cubic RuSi₂ in Fm-3m by DFT-r2SCAN → density of states within about 0.2 eV of the Fermi energy 0.695 states/eV per atom
monoclinic Sn₄NF₄Cl in Cm by rVV10 → lowest q = 0 optical phonon frequency ν_opt (minus sign if imaginary) 22.01 cm⁻¹
monoclinic InSb₃Se₃Te₃ in Cm, in the BiSb₃Se₃Te₃ lattice by PBE+D3(BJ) → mean nearest-neighbour distance 2.918 angstrom, mean distance between the indium site and the 6 closest atoms 2.990 angstrom
cubic perovskite lead metastannate by DFT-PBEsol → conduction-band effective mass 0.24 m_0
trigonal Sc₃Si₂Cl in P-3m1 by PET-OMAD-S (machine-learned potential) → Voigt–Reuss–Hill shear modulus 30.56 GPa, Hill Young's modulus E_H 78.50 GPa, C11 89.53 GPa, C12 44.27 GPa, C13 43.36 GPa, C33 106.3 GPa
orthorhombic GaAlPSb in Pmm2 by DFT-PBEsol → volume per atom 24.3 Å^3/atom
cubic tungsten disilicide (WSi₂) in Fm-3m by DFT-r2SCAN → D_calc 7.950 g/cm3, mean nearest-neighbour distance 2.534 angstrom, lattice parameter a 5.853 angstrom, closest interatomic contact involving tungsten 2.534 angstrom [observed: WSi2 (I4/mmm): density = 9.86 g/cm³]
wurtzite boron nitride, under biaxial strain of +1% in the (0001) plane by GFN1-xTB (tight binding) → volume per atom 6.0 Å^3/atom [observed: unstrained BN (F-43m): volume = 5.91 Å³/atom (diffraction)]
Ga2AlN2Sb in I-4m2 by PBE+D3 → calculated VBM–CBM gap 0.00 eV
Cs4HgP2 in R-3m by PET-OMAD-S (machine-learned potential) → E_form -0.39 eV/atom
PdTe2 in P-3m1 by PET-MAD-S 1.6 (machine-learned potential) (remark: doubtful: it includes the strain energy of another functional's geometry) → E_form -0.35 eV/atom [observed: formation enthalpy = -75.75 kJ/mol (298.15 K, solution calorimetry)]
hexagonal Cr₃Te₂Se in P-6m2 by DFT-PBEsol → volume per atom 20.9 Å^3/atom
PdAuAgSb in R-3m, at 5 GPa by DFT-PBE → calculated VBM–CBM gap 0.00 eV
trigonal As₄NI in P3m1 by rev-vdW-DF2 → volume per atom 21.4 Å^3/atom
orthorhombic copper gallium diselenide (CuGaSe₂) in Pmn2₁ by DFT (LDA) → longest Ga–neighbour distance in the first coordination sphere 2.488 angstrom
GeVFeO4 in P212121 by PBE+U → maximum spin magnetic moment on a single atom 3.750 μB
orthorhombic tin monoxide (SnO) in Pmn2₁ by r2SCAN+rVV10 → calculated VBM–CBM gap 1.67 eV [observed: SnO (P4/nmm): band gap = 0.7 eV]
rhombohedral MnCo₃PbSn₃ in R3 by MACE-MPA-0 (machine-learned potential) (remark: without LO-TO splitting) → top zone-centre optical mode 205 cm⁻¹
fluorite-type Al₂Cu in Fm-3m, under biaxial strain of -2% in the (001) plane by DFT (LDA) → volume per atom 15.0 Å^3/atom [observed: unstrained Al2Cu (I4/mcm): volume = 14.96 Å³/atom (diffraction)]
ilmenite-type LiNbO3 in R-3, -2.25% biaxial strain in the (0001) plane by DFT-PBEsol → out-of-plane strain normal to (0001) 0.877 %
WMoP2As2 in Cm, +1% biaxial strain in the (100) plane by DFT-PBEsol → density of states within about 0.2 eV of the Fermi energy 0.191 states/eV per atom, E_strain 3.234 meV/atom, average of the two in-plane principal stresses (tension taken as positive) 3.383 GPa
cubic potassium germanium iodide by DFT-PBEsol → Hill-averaged Poisson ratio 0.263, isotropic aggregate V_P 2.966 km s⁻¹, speed of sound (shear waves, polycrystal) 1.681 km s⁻¹, Debye temperature from elastic constants 164.4 K
cubic Te₃MoO₁₂ in Im-3m by MACE-MPA-0 (machine-learned potential) → Voigt–Reuss–Hill shear modulus 97.31 GPa, Hill Young's modulus E_H 242.1 GPa, Hill-averaged Poisson ratio 0.244, isotropic aggregate V_P 7.589 km s⁻¹, speed of sound (shear waves, polycrystal) 4.415 km s⁻¹, Debye temperature from elastic constants 605.9 K
ZnCdP2S6, sheet, +2% biaxial strain in its plane by DFT-PBE → mean nearest-neighbour distance 2.188 angstrom, out-of-plane distance between the outermost atoms 3.285 angstrom, minimum first-shell coordination distance d_min of S 2.060 angstrom, longest S–neighbour distance in the first coordination sphere 2.060 angstrom
Ge2ZrHfO6 in Amm2 by DFT-r2SCAN → conduction-band effective mass 0.56 m_0
hexagonal TaVSe₂Te₂ in P-6m2, in the TaNbSe₂Te₂ lattice by DFT-PBE → magnetization M 0.14 μB per atom
orthorhombic WMoS₆ in Amm2, under biaxial strain of +3% in the (001) plane by GFN1-xTB (tight binding) (remark: doubtful: it relaxed to a cell whose proportions differ from the given one's by over 8%) → volume per atom 21.9 Å^3/atom
monoclinic RuCoSn₂ in P2₁ by SevenNet-0 (machine-learned potential) (remark: without LO-TO splitting) → top zone-centre optical mode 220 cm⁻¹
rhombohedral Ga₇P₆As in R3m by PET-MAD-S 1.6 (machine-learned potential) → volume per atom 20.6 Å^3/atom
orthorhombic Hf₂GeSiO₈ in Pmmm by HSE06@PBE → calculated VBM–CBM gap 3.43 eV
monoclinic MoReS₂Se₂ in Cm by PBE+D3(BJ) → minimum first-shell coordination distance d_min of Mo 2.394 angstrom, longest Mo–neighbour distance in the first coordination sphere 2.561 angstrom
PbGe3Si2N8 in C2 by HSE06@PBE → calculated min. direct gap 2.784 eV